First-principles data

At the SevenNet-0 (machine-learned potential) level, SnZn₂CdO₄ [#6] (remark: without LO-TO splitting) shows a highest phonon wavenumber at q = 0 (without LO–TO splitting) of 514 1/cm.
At the rVV10 level, ScGe₂GaTe₅ [#156] (biaxially strained by +2% in the (0001) plane, cell otherwise fixed) shows an electronic density of states near the Fermi level (within about 0.2 eV) of 0.453 states/eV per atom, an energy difference ΔE with respect to the unstrained lattice of 6.236 meV/atom and an average in-plane stress (tensile positive) of 1.618 GPa.
According to PBEsol, TiWO₅ [#31] (+1.2% shear deformation between [100] and [001]) has a calculated smallest valence-to-conduction band gap at the same k-point of 1.368 eV.
At the PET-OMat-S (machine-learned potential) level, a sheet of NbS2 (+3% biaxial strain in its plane) (remark: without LO-TO splitting) shows a highest phonon wavenumber at q = 0 (without LO–TO splitting) of 353 1/cm.
According to PBEsol, BiSi₃ [#229] ((001) plane strained biaxially by -1%) (remark: doubtful) has an average Fermi velocity of 8.910 10⁵ m/s.
According to PBE, GeSn₂N₄ [#6] has a density of 5.638 g/cc, a mean nearest-neighbor separation of 1.958 Å, a lattice parameter a of 8.420 Å, a unit cell dimension b of 3.352 Å, a unit-cell parameter c of 8.672 Å and an angle β between the conventional lattice vectors a and c of 118.2 °.
According to AM05, NaFeO2 [C2/m] has a volume per atom of 10.5 Å^3/atom. When NaFeO2 (Pna21) is measured, the volume is 13.60 Å³/atom (diffraction).
At the rigid-ion Morse (force field) level, MgCoO₂ [#156] (remark: not the ground state) shows a volume per atom of 12.0 Å^3/atom.
According to PBE, KNaNb₂O₆ [#160] has a volume per atom of 13.1 Å^3/atom.
At the rVV10 level, SnO [#31] shows a min. optical phonon freq. at Γ (imag. as negative) of 94.39 1/cm.
At the PET-OMat-S (machine-learned potential) level, GaS [#166] (remark: doubtful: it includes the strain energy of another functional's geometry) shows a heat of formation of -0.63 eV atom⁻¹. When GaS (P63/mmc) is measured, the formation enthalpy is -209.2 kJ/mol (298.15 K).
According to PBEsol+SOC, an isolated sheet of BaBi₂Te₄ has a CBM depth below vacuum of 4.99 eV.